We ran CHGNet 0.3.0 (machine-learned potential) on La8N4S3Se3 in Pm ((001) plane strained biaxially by -0.75%) and found that its ΔE vs. the undeformed cell is 0.629 meV atom⁻¹ and its ⟨σ∥⟩ (tension positive) is -0.492 GPa.

When ordered Ti0.5Hf0.5C in R3m is calculated with SevenNet-0 (machine-learned potential), the bulk modulus is 167 GPa.

When simple cubic Sn is calculated with PBEsol, the cell volume per atom is 27.9 Å³ per atom. In experiments on Sn (I41/amd), the volume is 27.05 Å³/atom (diffraction).

We ran PBE on half-Heusler GePtTi and found that its electron effective mass is 0.56 m0.